Computed values

Formula & Symmetry & System & Functional & Remark & Top optical phonon [cm-1] & lab value \\
\hline
half-Heusler HfNiSi & - & - & PBE & without LO-TO splitting & 297 & - \\
trigonal ordered Cd$_{0.5}$Hg$_{0.5}$S & P3m1 & +0.75% isotropic strain within the (0001) plane & Stillinger-Weber (force field) & without LO-TO splitting & 367 & - \\
orthorhombic silica (SiO$_2$) & Imma & - & PBE & without LO-TO splitting & 1214 & SiO2 (rutile (stishovite), P42/mnm): highest zone-centre phonon 967 cm⁻¹ (Raman scattering) \\
2H-copper indium oxide & P6$_3$/mmc & [11-20], [0001] shear strain component = +2.4% & PET-OMAD-S (machine-learned potential) & without LO-TO splitting & 706 & unstrained CuInO2 (3-layer polytype, R-3m): highest zone-centre phonon 678 cm⁻¹ (powder, Raman) \\
L12 Al$_3$Li & - & - & PBE & without LO-TO splitting & 363 & - \\
Ti2CN & P4/mmm & at 2 GPa & PBEsol & without LO-TO splitting & 615 & - \\
Pd3In2CuSn2 & Pmm2 & - & MACE-MPA-0 (machine-learned potential) & doubtful: it relaxed to a cell whose proportions differ from the given one's by over 8%; without LO-TO splitting & 168 & - \\
hcp Pd & P63/mmc & - & GFN1-xTB (tight binding) & without LO-TO splitting & 182 & - \\